Computed values

crystal & symmetry & measured & functional & remark & net magnetization [μ_B/atom] \\
\hline
half-Heusler MnIrSn & - & - & r2SCAN+D4 & in its own antiferromagnetic order & 0.00 \\
NaOsO3 & Pnma & - & vdW-DF2 & in its own antiferromagnetic order & 0.00 \\
LuFe2O4 & R-3m & saturation moment per atom 0.4143 μB (charge-ordered layered rhombohedral-derived, magnetisation) & PBE+U & in its own antiferromagnetic order & 0.00 \\
chalcopyrite AgFeSe2 & - & - & DFT (r2SCAN) & in its own antiferromagnetic order & 0.00 \\
VCo3 & P6_3/mmc & - & B3LYP & - & 0.90 \\
UB4 & P4/mbm & - & revPBE+D3 & - & 0.00 \\
L12 FeNi3 & Pm-3m & saturation moment per atom 1.183 μB (magnetic induction) & rev-vdW-DF2 & - & 1.19 \\
CsCl-type YIr & - & - & revPBE+D3 & - & 0.00 \\
marcasite-type CrSb2 & - & CrSb2 (I4/mcm): saturation moment per atom 0.4 μB (saturation moment) & DFT (PBE) & in its own antiferromagnetic order & 0.00 \\
9R-BaRuO3 & R-3m & BaRuO3 (3C cubic perovskite, Pm-3m): saturation moment per atom 0.16 μB & RPBE & - & 0.00 \\
Heusler Ni2MnIn & - & saturation moment per atom 1.1 μB (powder, ground-state spontaneous magnetisation) & vdW-DF2 & - & 1.05 \\
MnTiO3-I & - & - & hybrid DFT (HSE06) & in its own antiferromagnetic order & 0.00 \\
NdFeO3 & Pnma & - & B3LYP & in its own antiferromagnetic order; 4f moments left out & 0.00 \\
La3S4 & I-43d & - & HSEsol & - & 0.00 \\
NaCl-type CeN & - & - & DFT (PBE) & - & 0.18 \\
tetrahedrite Cu12Sb4S13 & - & - & r2SCANh & - & 0.07 \\
Mo2N & I41/amd & - & vdW-DF3-opt2 & - & 0.00 \\
NaYbS2 & R-3m & saturation moment per atom 0.4 μB (in a saturating field, in the basal plane, high-field magnetization) & RPBE & in its own antiferromagnetic order & 0.00 \\
EuCdGeS4 & Ama2 & - & DFT (PBEsol) & in its own antiferromagnetic order & 0.00 \\
TiAl3-type TaPd3 & - & - & r2SCAN+rVV10 & - & 0.00 \\
C14 HfMn2 & P6_3/mmc & - & DFT (PBE) & - & 0.39 \\
α-Na2IrO3 & - & - & HSE06+D3 & - & 0.17 \\
YCo3B2 & P6/mmm & - & HSE06+D3 & in its own antiferromagnetic order & 0.00 \\
brownmillerite-type Ca2Fe2O5 & - & - & r2SCAN0 & in its own antiferromagnetic order & 0.00 \\
pyrite FeS2 & Pa-3 & - & DFT (PBEsol) & - & 0.00 \\
BaFeSi4O10 & P4/ncc & - & hybrid DFT (HSE06) & in its own antiferromagnetic order & 0.00 \\
Mn2SiO4 olivine & - & - & r2SCAN+rVV10 & in its own antiferromagnetic order & 0.00 \\
MgNi3C & Pm-3m & - & B3LYP & - & 0.07 \\
PbFeO(BO3) & Pnma & - & DFT (r2SCAN) & in its own antiferromagnetic order & 0.00 \\
A15 V3Si & Pm-3n & - & revTPSS & - & 0.04 \\
Sr2Co2O5 & Ima2 & - & MS2 & - & 0.22 \\
HgCr2S4 & Fd-3m & saturation moment per atom 0.78 μB (spinel, in a saturating field, metamagnetic, spiral order in zero field) & RPBE & - & 0.86 \\